Measurements on CoPt (CuAuI type, P4/mmm) find an ordered moment of 1.6 μB (for Co, atomically ordered). We ran LAK on the Co-Pt compound CoPt (Pm-3m) and found that its electronic DOS in a window of about ±0.2 eV centered on the Fermi energy is 0.728 states/eV per atom, its ⟨vF⟩ is 5.026 10⁵ m/s, its spin polarisation in the vicinity of the Fermi level is -73.16 % and its highest spin moment of any atom is 2.245 Bohr magnetons.
When PtTe2 (P-3m1) is calculated with DFT-LDA, the electronic DOS in a window of about ±0.2 eV centered on the Fermi energy is 0.414 states/eV per atom.
We ran GGA-PBE on Sr2TiNbO6 (P4/mmm) (+1.5% biaxial strain in the (001) plane) and found that its electronic DOS in a window of about ±0.2 eV centered on the Fermi energy is 0.205 states/eV per atom.
We ran PW91 on MnP-type PdSi (Pnma) (+1.5% (001) biaxial strain) and found that its electronic DOS in a window of about ±0.2 eV centered on the Fermi energy is 0.246 states/eV per atom.
We ran rSCAN on ordered Ga0.5Al0.5 (R-3m) (-3% biaxial (0001) strain at constant perpendicular cell length) and found that its electronic DOS in a window of about ±0.2 eV centered on the Fermi energy is 0.355 states/eV per atom and its ⟨vF⟩ is 15.04 10⁵ m/s.
Measurements on unstrained Pr2CuO4 (I4/mmm) find an ordered moment of 0.4 μB (for Cu, neutron diffraction). We ran LDA (VWN) on the praseodymium copper oxide Pr2CuO4 (I4/mmm) (+3.6% shear deformation between [100] and [001]) and found that its electronic DOS in a window of about ±0.2 eV centered on the Fermi energy is 2.574 states/eV per atom, its spin polarisation in the vicinity of the Fermi level is 97.36 % and its highest spin moment of any atom is 1.733 Bohr magnetons.
We ran r²SCAN on the titanium molybdenum nitride TiMo3N4 (P-6m2) and found that its electronic DOS in a window of about ±0.2 eV centered on the Fermi energy is 0.424 states/eV per atom.
We ran GGA-PBE on the Co-Ni-Al compound CoNiAl (I4mm) (+3% strain along the [110] axis, no transverse cell relaxation) and found that its electronic DOS in a window of about ±0.2 eV centered on the Fermi energy is 1.421 states/eV per atom, its ⟨vF⟩ is 1.848 10⁵ m/s, its spin polarisation in the vicinity of the Fermi level is -65.25 %, its highest spin moment of any atom is 1.074 Bohr magnetons, its E_strained − E_unstrained is 8.544 meV/atom and its axial stress under uniaxial loading (tensile positive) is 7.838 GPa.
We ran optB88-vdW on Nb2CN (P4/mmm) (+3% shear deformation between [001] and [110]) (remark: doubtful: the differences between the cells may be largely numerical noise or rounding) and found that its electronic DOS in a window of about ±0.2 eV centered on the Fermi energy is 0.465 states/eV per atom.
When MgCd2CuO4 (Amm2) is calculated with DFT-LDA (remark: doubtful), the electronic DOS in a window of about ±0.2 eV centered on the Fermi energy is 0.550 states/eV per atom.
When the ruthenium cobalt silicide RuCo2Si6 (P-3m1) (+1% (11-20) biaxial strain) is calculated with optB88-vdW, the electronic DOS in a window of about ±0.2 eV centered on the Fermi energy is 0.359 states/eV per atom.
When the Pt-Al compound Pt3Al (Pm-3m) is calculated with GGA-PBEsol, the electronic DOS in a window of about ±0.2 eV centered on the Fermi energy is 0.656 states/eV per atom and the ⟨vF⟩ is 3.854 10⁵ m/s.
We ran GGA-PBEsol on MoIrGe2 (P21) (-0.8% biaxial strain in the (001) plane) and found that its electronic DOS in a window of about ±0.2 eV centered on the Fermi energy is 0.641 states/eV per atom, its E_strained − E_unstrained is 1.026 meV/atom and its average in-plane stress (tensile positive) is -1.383 GPa.
We ran GGA-PBE on the bismuth ruthenium oxide BiRuO3 (R3c) and found that its electronic DOS in a window of about ±0.2 eV centered on the Fermi energy is 0.652 states/eV per atom.
We ran WC on CrW3C2N2 (Fmm2) (+1.2% (001) biaxial strain) and found that its electronic DOS in a window of about ±0.2 eV centered on the Fermi energy is 0.390 states/eV per atom.
When VAuZn2 (P4/mmm) (on the lattice of MnAuZn2) is calculated with GGA-PBEsol, the electronic DOS in a window of about ±0.2 eV centered on the Fermi energy is 0.554 states/eV per atom and the ⟨vF⟩ is 4.127 10⁵ m/s.
When D019 Ti3Sn (P63/mmc) (under an applied pressure of 3 GPa) is calculated with WC, the electronic DOS in a window of about ±0.2 eV centered on the Fermi energy is 1.005 states/eV per atom.
When TaNb2N3 (Immm) (at 4 GPa) is calculated with r2SCAN+rVV10, the electronic DOS in a window of about ±0.2 eV centered on the Fermi energy is 0.435 states/eV per atom.
When the zirconium aluminum boride ZrAlB4 (Pmmm) (+2% (001) biaxial strain) is calculated with GGA-PBEsol, the electronic DOS in a window of about ±0.2 eV centered on the Fermi energy is 0.176 states/eV per atom, the E_strained − E_unstrained is 10.88 meV/atom and the average in-plane stress (tensile positive) is 9.238 GPa.
We ran SCAN on Pd3Ni3GeSi2 (P-6) (+1% (0001) biaxial strain) and found that its electronic DOS in a window of about ±0.2 eV centered on the Fermi energy is 0.249 states/eV per atom.
We ran GGA-PBEsol on the bismuth vanadium telluride BiVTe4 (P2/m) and found that its electronic DOS in a window of about ±0.2 eV centered on the Fermi energy is 0.590 states/eV per atom, its spin polarisation in the vicinity of the Fermi level is 36.40 % and its highest spin moment of any atom is 1.087 Bohr magnetons.
When BeSiN2 (P-6m2) is calculated with r²SCAN, the electronic DOS in a window of about ±0.2 eV centered on the Fermi energy is 0.072 states/eV per atom.
When the Lu-Ni compound LuNi5 (P6/mmm) (+2.4% (11-20) biaxial strain) is calculated with WC, the electronic DOS in a window of about ±0.2 eV centered on the Fermi energy is 1.023 states/eV per atom, the spin polarisation in the vicinity of the Fermi level is -31.09 % and the highest spin moment of any atom is 0.359 Bohr magnetons.
When ZrTiSi2 (P21/m) is calculated with GGA-PBEsol, the electronic DOS in a window of about ±0.2 eV centered on the Fermi energy is 0.290 states/eV per atom.
When Cd2InSbO2 (I4/mmm) (under an applied pressure of 2.5 GPa) is calculated with WC, the electronic DOS in a window of about ±0.2 eV centered on the Fermi energy is 0.130 states/eV per atom.
When the zirconium molybdenum nitride ZrMoN2 (P-6m2) (+0.5% (0001) biaxial strain) is calculated with DFT-LDA, the electronic DOS in a window of about ±0.2 eV centered on the Fermi energy is 0.555 states/eV per atom and the ⟨vF⟩ is 2.741 10⁵ m/s.
When a nanosheet of niobium selenide NbSe2 is calculated with rev-vdW-DF2, the electronic DOS in a window of about ±0.2 eV centered on the Fermi energy is 0.709 states/eV per atom.
When ordered Ta0.5Nb0.5Co3 (P-6m2) is calculated with GGA-PBE, the electronic DOS in a window of about ±0.2 eV centered on the Fermi energy is 0.903 states/eV per atom.
When the cobalt indium antimonide Co2InSb (P21) (uniaxially strained by +1.5% along [001]) is calculated with r²SCAN (remark: doubtful: the average over energy may be far from the value at the Fermi level itself, and can even change the other way), the electronic DOS in a window of about ±0.2 eV centered on the Fermi energy is 0.561 states/eV per atom.
When PbSi3C (C2/m) is calculated with GGA-PBE (remark: doubtful), the electronic DOS in a window of about ±0.2 eV centered on the Fermi energy is 0.222 states/eV per atom.
When TlGaPAs (P3m1) is calculated with GGA-PBE (remark: doubtful), the electronic DOS in a window of about ±0.2 eV centered on the Fermi energy is 0.040 states/eV per atom.
We ran GGA-PBE on the Cu-Ag-Sn compound Cu3Ag3Sn2 (P4mm) (-1.5% (001) biaxial strain) and found that its electronic DOS in a window of about ±0.2 eV centered on the Fermi energy is 0.290 states/eV per atom and its average in-plane stress (tensile positive) is -0.998 GPa.